AsGa2P in Pmn2_1 by HSE06@PBE → computed bandgap energy 1.89 eV [expt.: AsGa2P (alloy, F-43m): band gap = 2.0 eV (300 K)]
tin monoxide in Pmn2_1 by PBE+D3(BJ) → atomic volume 18.5 Å³ per atom [expt.: SnO (P4/nmm): volume = 18.13 Å³/atom (296 K, diffraction)]
Cd6S2SeTe3 in Cm by BLYP → computed lowest direct bandgap 0.547 eV
Co8Mo3Ti in P-4m2 by PBE (remark: doubtful: it includes the strain energy of another functional's geometry) → E_f -0.03 eV per atom
LuRbTe2 in I4/mcm by PBEsol → ρ 5.795 g/cm^3, mean nearest-neighbor separation 3.116 Å, a-axis lattice constant 8.792 Å, lattice parameter c 7.646 Å, average nearest-neighbor distance at the 14-coordinate Rb site 3.954 Å
CuMnSb in I-4m2, +2.25% isotropic strain within the (110) plane by PBE → density of states N(E) averaged over approximately EF ± 0.4 eV 0.397 states/eV per atom, maximum spin magnetic moment on a single atom 3.865 μB [expt.: unstrained CuMnSb (cubic, F-43m): ordered moment = 3.9 μB (for Mn, 4.2 K)]
Ge5Si7 in Cm by PBEsol → harmonic average of the effective mass of holes over crystal directions 0.164 m0
InSc2BN4 in P3m1 by PBE (remark: doubtful) → ⟨ε∞⟩ 7.232, long-wavelength refractive index n∞ averaged over polarisation directions 2.689
lanthanum copper oxysulfide in P4/nmm by PBEsol → ε(0) 21.1
Pb2TiZrO6 in P4/mcc by PBE+U → electron effective mass m* 0.29 m0
rock-salt niobium carbide in Fm-3m by SCAN → atomic volume 11.4 Å³ per atom [expt.: volume = 11.16 Å³/atom (diffraction)]
AsCd2I in P-6m2 by PBEsol → computed bandgap energy 0.00 eV
BaSeO4 in F-43m, at 7.5 GPa by PET-OMat-S (machine-learned potential) → atomic volume 16.8 Å³ per atom [expt.: BaSeO4 (Pnma) at ambient pressure: volume = 15.65 Å³/atom (diffraction)]
C15 V2Zr in Fd-3m by RPBE → density of states N(E) averaged over approximately EF ± 0.2 eV 2.264 states/eV per atom
rock-salt InN in Fm-3m by WC → atomic volume 12.6 Å³ per atom [expt.: InN (P63mc): volume = 15.39 Å³/atom (diffraction)]
F8PbSr3 in C2/m by PET-MAD-S 1.6 (machine-learned potential) → compression modulus 74 GPa
W2Mo2S3Se5 in P3m1 by PBE+D3(BJ) → atomic volume 18.8 Å³ per atom
GeHf2NbO8 in Pmm2, at the lattice parameters of Hf2ZrNbO8 by PBE+U (remark: doubtful) → density of states N(E) averaged over approximately EF ± 0.4 eV 0.202 states/eV per atom
arsenic telluride in C2/m, +1.6% axial strain in the [100] direction by r2SCAN+rVV10 (remark: doubtful) → electron effective mass m* 0.12 m0 [expt.: unstrained As2Te3 (C2/m): electron mass = 0.36 m_e (300 K)]
B2LuOs3 in P6/mmm, -1.6% isotropic strain within the (10-10) plane by r2SCAN → atomic volume 12.9 Å³ per atom [expt.: unstrained B2LuOs3 (P6/mmm): volume = 13.16 Å³/atom (diffraction)]
MoO6W in P2_1, -3% isotropic strain within the (001) plane by PBEsol → ΔE vs. the undeformed cell 8.235 meV per atom, average in-plane stress (σxx + σyy)/2 (tensile > 0) -3.739 GPa
Al2FeLaO6 in Fm-3m by PBEsol (remark: not the ground state) → atomic volume 10.1 Å³ per atom
rock-salt hafnium nitride in Fm-3m by MS2 → atomic volume 11.4 Å³ per atom [expt.: volume = 11.53 Å³/atom (diffraction)]
CSi3 in P3m1 by r2SCAN → ρ 2.714 g/cm^3, mean nearest-neighbor separation 2.044 Å, a-axis lattice constant 3.414 Å, lattice parameter c 11.67 Å, average nearest-neighbor distance at the 4-coordinate C site 2.015 Å